compound; space group; system; measured; method; remark; top optical phonon [cm⁻¹]
WGe2; I4/mmm; -0.5% uniaxial strain along [110]; -; PET-MAD-S 1.6 (machine-learned potential); without LO-TO splitting; 265
Hg₃SnMg₂Se₃Te₃; Cm; on the lattice of Mg2ZnHg3Se3Te3; -; PBEsol; without LO-TO splitting; 306
marcasite FeTe2; Pnnm; at 4.5 GPa; -; r2SCAN; without LO-TO splitting; 288
ZnRuBa₂O₆; Fm3̄m; +2% uniaxial strain along [111], other dimensions held; -; PBEsol; "not the ground state; without LO-TO splitting"; 699
SrAuSi; P63/mmc; -; -; HSE06; without LO-TO splitting; 287
Al2In2PAs3; C2/m; +2.4% biaxial strain in the (001) plane; -; CHGNet 0.3.0 (machine-learned potential); without LO-TO splitting; 278
BaAg3Si; R3m; -; -; PBEsol; without LO-TO splitting; 296
Al₂CuRu; Cmme; -; -; PBEsol; without LO-TO splitting; 493
RuIr7; Fm-3m; -; -; HSE06; without LO-TO splitting; 211
wurtzite MgTe; -; -; -; r2SCAN; without LO-TO splitting; 265
ZnCu₂I₄; I4̄2m; -; -; HSE06; without LO-TO splitting; 169
FeLaF₆; Fm3̄m; -1.6% biaxial strain in the (110) plane; -; PBEsol; without LO-TO splitting; 612
Zn₂Hg₄S₃Se₃; P3m1; -2.25% biaxial strain in the (0001) plane; -; r2SCAN; without LO-TO splitting; 325
GaGeP; P3m1; +4.5% shear strain between [0001] and [11-20]; -; HSE06; without LO-TO splitting; 384
TlAu₅; Cmmm; -; -; r2SCAN; without LO-TO splitting; 120
Ba2SbZnN; P4/mmm; -; -; SevenNet-l3i5 (machine-learned potential); without LO-TO splitting; 300
TiAg₂Cs₂S₄; C222; -; -; PET-MAD-S 1.6 (machine-learned potential); without LO-TO splitting; 393
PtSrBaI; P2₁/m; -; -; HSE06; without LO-TO splitting; 132
PdCsI₃; C2/m; -; -; PBEsol; without LO-TO splitting; 223
PtLa₂; I4/mcm; -; -; PBEsol; without LO-TO splitting; 125
MgRb₂SiSe₄; I4̄2m; on the lattice of Rb2MgSiS4; -; PBEsol; without LO-TO splitting; 422
orthorhombic YLaO₃; Pnma; -1.2% biaxial strain in the (001) plane; -; r2SCAN; without LO-TO splitting; 618
Ag₂Au₃; C2/m; at 2 GPa; -; PBEsol; without LO-TO splitting; 165
Cu₃NCl₂I; Pm; -; -; MACE-MPA-0 (machine-learned potential); without LO-TO splitting; 560
hexagonal GaP; -; -0.75% biaxial strain in the (10-10) plane; unstrained GaP (F-43m): highest zone-centre phonon 364.8 cm⁻¹ (far-infrared ellipsometry); r2SCAN; without LO-TO splitting; 382
CuTiHf; I4mm; -; -; PET-MAD-S 1.6 (machine-learned potential); without LO-TO splitting; 237
TaSrP₂O₈; C2/m; -; -; PET-OMAD-S (machine-learned potential); without LO-TO splitting; 1167
Mg₄NaPAs₂; P4/mmm; -; -; optPBE-vdW; without LO-TO splitting; 317
AlCd₂AgTe₄; I4̄2m; +1.5% biaxial strain in the (001) plane; -; HSE06; without LO-TO splitting; 302
NbVZrN₃; P3m1; -; -; HSE06; without LO-TO splitting; 563
MoWTa₂; P4mm; -; -; PBEsol; without LO-TO splitting; 249
TiBi₂PbO₆; R3; on the lattice of PbBi2ZrO6; -; MACE-MPA-0 (machine-learned potential); without LO-TO splitting; 545